DFT results

crystal, symmetry, case, theory, remark, result, measured
orthorhombic AuGa, Pnma, "(001) face, 12.7 Å thick film", PBEsol, -, mean distance to the closest neighbouring atom 2.604 Å; extent of the slab's atomic coordinates along the surface normal 11.33 Å; shortest interatomic distance 2.569 Å, -
β-WP2, -, "(010) face, 22.3 Å thick film", LDA, -, DOS within ~0.2 eV of EF 0.290 states/eV per atom, -
TiO2, Pnma, "(001) surface, 18.0 Å film", PBEsol, -, VBM depth below vacuum 6.65 eV, "TiO2 (P42/mnm): ionisation energy = 7.36 eV (single crystal, (001) face, photoelectron spectroscopy)"
ZrMo2S6, Cm, "sheet, 1 layer", PBE+D3(BJ), -, DOS within ~0.2 eV of EF 0.572 states/eV per atom, -
rock-salt SrS, -, "nitrogen substituting for sulfur, sublattice concentration 1/27", LDA, doubtful: it includes the strain energy of another functional's geometry, substitution energy E_sub 4.55 eV, -
trigonal HfNbSnS6, P3m1, "tantalum substituting for hafnium, sublattice concentration 1/4", r²SCAN+D3(BJ), -, DOS within ~0.4 eV of EF 0.304 states/eV per atom, -
Ta2NbSi6, C222, -, MACE-MPA-0 (machine-learned potential), -, mean atomic volume 14.5 Å3/atom, -
monoclinic SnSSe, P21/m, -, HSE06@PBE, -, theoretical bandgap energy 1.26 eV, "SnSSe (alloy, P-3m1): band gap = 1.59 eV (nanostructure, diffuse reflectance)"
Janus PtSSe, P3m1, "sheet, 2 layers", optB88-vdW, -, cleaving energy 0.50 J m⁻², -
monoclinic NiIn3, C2/m, -, PBE, -, lattice constant a 5.900 Å; b-axis length 3.409 Å; unit-cell parameter c 8.952 Å; theoretical density 7.627 g/cm³; mean distance to the closest neighbouring atom 2.795 Å; mean interatomic distance between indium and its 3 nearest neighbouring atoms 2.847 Å, -
hexagonal SnWTe4, P-6m2, -, rev-vdW-DF2, -, DOS within ~0.4 eV of EF 0.398 states/eV per atom, -
GaAlAsBi, R3m, -, PBE, -, lowest zone-center optical phonon frequency (negative if imaginary) 43.18 cm^-1, -
triclinic Ga4Al4As3Sb5, P1, "mercury substituting for gallium (site 1 of 4), sublattice concentration 1/8", PET-OMAD-S (machine-learned potential), -, substitution energy E_sub 0.77 eV, -
BaCoNiAs2, I-4m2, "(100) surface, 8.1 Å film", LDA, doubtful: it includes the strain energy of another functional's geometry, surface energy σ 0.89 J m⁻², -
4H-SiC, -, "neutral native silicon interstitial, 32-atom simulation cell, C-rich chemical potentials", PBEsol, doubtful: it includes the strain energy of another functional's geometry, defect formation enthalpy ΔHf 9.57 eV, -
tetragonal Na2Se, I4/mmm, -, PBE, -, theoretical density 2.588 g/cm³; mean distance to the closest neighbouring atom 2.964 Å; mean interatomic distance between sodium and its 4 nearest neighbouring atoms 2.964 Å, "Na2Se (C1, Fm-3m): density = 2.625 g/cm³"
orthorhombic CoNiGeSi, Pmc21, "(010) face, 11.6 Å thick film", PBE, -, workfunction 4.30 eV, -
hexagonal FePtNi2, P-6m2, "(11-20) face, 3.9 Å thick film", PBE, -, workfunction 4.71 eV, -
beta-Ga2O3, C2/m, -, PBE, -, theoretical bandgap energy 2.03 eV, band gap = 4.8 eV
R-MnO2, -, "(100) face, 13.6 Å thick film", PBE+U, not the ground state, workfunction 7.12 eV, "MnO2 (β, P42/mnm): work function = 5.38 eV (pyrolytic, n-type, high vacuum after heat treatment)"
Sc3Ga2N5, I4/mmm, "(110) surface, 4.4 Å film", PBEsol, -, surface energy σ 1.10 J m⁻², -
MoTe2, P21/m, "sheet, 2 layers", r²SCAN+rVV10, -, DOS within ~0.2 eV of EF 0.198 states/eV per atom, -
Al6C3N2, R-3m, -, PBE, -, lattice constant a 3.277 Å; unit-cell parameter c 40.55 Å, a = 3.248 Å
tetragonal IrO2, P42/mnm, "neutral vacant oxygen site, 24-atom simulation cell, Ir-rich chemical potentials", PBE, -, defect formation enthalpy ΔHf 2.11 eV, -
Ga4TeSSe2, P3m1, "I substituting for S, 1 in 4", revPBE+D3, doubtful: it includes the strain energy of another functional's geometry, substitution energy E_sub 0.99 eV, -
TiTaAl2, Pmmm, "Nb substituting for Ta, 1 in 8", PET-MAD-S 1.6 (machine-learned potential), -, substitution energy E_sub -0.11 eV, -
trigonal Si3Ge2Sn, P3m1, "(11-20) face, 6.0-Å-thick slab passivated with hydrogen", HSE06@PBE, -, theoretical smallest valence-to-conduction band gap at the same k-point 2.096 eV, -
monoclinic Ge4Si, C2/m, "(100) face, 11.4-Å-thick slab passivated with hydrogen", HSEsol, doubtful: the cell's symmetry or starting geometry may have kept it from a lower structure, theoretical smallest valence-to-conduction band gap at the same k-point 1.745 eV, "Si0.2Ge0.8 (hexagonal (lonsdaleite, 2H) random alloy, P63/mmc): band gap = 0.57 eV (nanostructure, 4 K, photoluminescence)"
Hf2Ti4C3N3, Cm, "neutral Hf vacancy (next to 2 C and 4 N), 36-atom cell, from the pure elements", PET-MAD-S 1.6 (machine-learned potential), -, defect formation enthalpy ΔHf 5.30 eV, -
hexagonal LiY3S3TeSe, P-6, -, SCAN, -, formation enthalpy -1.65 eV atom⁻¹, -
hexagonal CaHCl, P63/mmc, "(11-20) face, 7.7 Å thick film", PW91, doubtful: it includes the strain energy of another functional's geometry, surface energy σ 0.55 J m⁻², -
tetragonal Sr2CuO4, I4/mmm, "(001) face, 18.1 Å thick film", PBE, doubtful, DOS within ~0.2 eV of EF 0.302 states/eV per atom, -